{"compound": "Fe4Ir2GaSn", "space_group": "P-4m2", "method": "PET-OMat-S (machine-learned potential)", "atomic volume [A^3/atom]": 13.9}
{"compound": "rubidium potassium silver antimonide RbKAgSb", "space_group": "P-6m2", "method": "GGA-PBEsol", "atomic volume [A^3/atom]": 33.5}
{"compound": "C19H15NO6S4", "space_group": "P-1", "system": "at 0.5 GPa", "measured": "C19H15NO6S4 (P-1) at ambient pressure: volume 11.40 Å³/atom (300 K, diffraction)", "method": "rVV10", "atomic volume [A^3/atom]": 10.4}
{"compound": "B6As5Sb", "space_group": "Cm", "system": "ε_biax = +2% in the (001) plane", "method": "GFN1-xTB (tight binding)", "atomic volume [A^3/atom]": 14.0}